First-principles data

When W5Al6 (Cmmm) is calculated with PBEsol, the volume is 15 Å³/atom.
We ran PBEsol on Ti3Pd7 (C2/m) and found that its volume is 15 Å³/atom.
When InBiSb (P6_3/mmc) is calculated with r2SCAN, the volume is 30 Å³/atom.
We ran PBEsol on Ta4Mo (I4/mmm) and found that its volume is 17 Å³/atom.
We ran PBEsol on AgNi2GaF8 (Cmmm) and found that its volume is 12 Å³/atom.
We ran PBEsol on Sc6PdSi2 (P-62m) and found that its volume is 20 Å³/atom.
When GeO2 (Ibam) is calculated with PBEsol, the volume is 15 Å³/atom. When GeO2 (P42/mnm) is measured, the volume is 9.22 Å³/atom (diffraction).
When Pb2ZrSnO6 (R3) is calculated with MACE-MPA-0 (machine-learned potential), the volume is 15 Å³/atom.